Compound	Space group	Functional	Mean atomic volume [Å³/atom]	observed
In5GaAs2PSb3	Pm, no. 6	PET-MAD-S 1.6 (machine-learned potential)	30.1	-
Si6Sn5Ge	Cm	GGA-PBE	27.2	-
Si2CGe	R3m, no. 160	GGA-PBE	16.2	-
ordered Nb0.25Ta0.75O2	P2/m, no. 10	GGA-PBE	12.0	-
cadmoselite (cadmium(II) selenide)	-	GGA-PBEsol	28.0	volume 28.05 Å³/atom (diffraction)
copper silver chloride CuAgCl2	P-4m2, no. 115	GGA-PBE	23.4	-
ordered Ga0.75Al0.25As0.25P0.5Sb0.25	Cm, no. 8	GGA-PBE	23.7	-
K4ZnCSe	R3m, no. 160	GGA-PBE	32.1	-
Al (aluminium)	Fm-3m, no. 225	MACE-MPA-0 (machine-learned potential)	16.5	volume 16.41 Å³/atom (diffraction)
ordered Al0.5In0.5N	P-4m2, no. 115	GGA-PBE	13.1	-
Rh2CoNiTi2Al2	Cmmm, no. 65	PET-OMat-S (machine-learned potential)	13.6	-
ordered Hf1.5Zr1.5N4	R-3m, no. 166	PET-OMat-S (machine-learned potential)	13.5	-
Ga4As3P	P-43m	PET-OMAD-S (machine-learned potential)	22.0	-
SnSiS3	R3c, no. 161	GGA-PBEsol	25.9	-
intermetallic Ca2Pb3Sn3	P-4m2, no. 115	PET-OMat-S (machine-learned potential)	28.8	-
IrO2 (iridium(IV) oxide)	P4_2/mnm, no. 136	GGA-PBE	11.0	volume 10.68 Å³/atom (diffraction)
Ga2NP	P3m1, no. 156	PET-OMAD-S (machine-learned potential)	15.5	-
BiTeI (bismuth tellurium iodide)	P3m1, no. 156	PBE+D3(BJ)	37.1	-
eta-TiNi3	P6_3/mmc, no. 194	GGA-PBE	11.7	volume 11.67 Å³/atom (diffraction)
ordered Zr0.5Ti0.5O2	I-4m2, no. 119	SevenNet-0+D3(BJ) (machine-learned potential)	13.2	-
cobalt nickel silicide Co2NiSi6	I4/mmm, no. 139	r²SCAN	12.6	-
WGeSi	I4mm	PET-MAD-S 1.6 (machine-learned potential)	14.2	-
CSi5	P3m1, no. 156	GFN1-xTB (tight binding)	18.3	-
nickel zinc sulfide NiZnS4	P2_1/c, no. 14	GGA-PBEsol	15.5	-
MgGeTi2O6	R3	PBEsol+U	11.0	-
thorium ruthenium boride ThRu3B2	P6/mmm, no. 191	r2SCAN+SOC	13.5	volume 13.54 Å³/atom (diffraction)
ordered NiSb0.5As0.5	P-6m2, no. 187	GGA-PBEsol	15.4	-
intermetallic GdCo4Ni	Cmmm, no. 65	GGA-PBEsol	13.3	-
GeCSi4	C222_1, no. 20	PET-OMAD-S (machine-learned potential)	16.3	-
SnSi2O6	C2, no. 5	GGA-PBE	14.9	-
Ba2AlNbO6 (barium aluminum niobate)	P4/mmm, no. 123	GGA-PBE	13.1	-
VMnC	I-4m2	GGA-PBEsol	9.9	-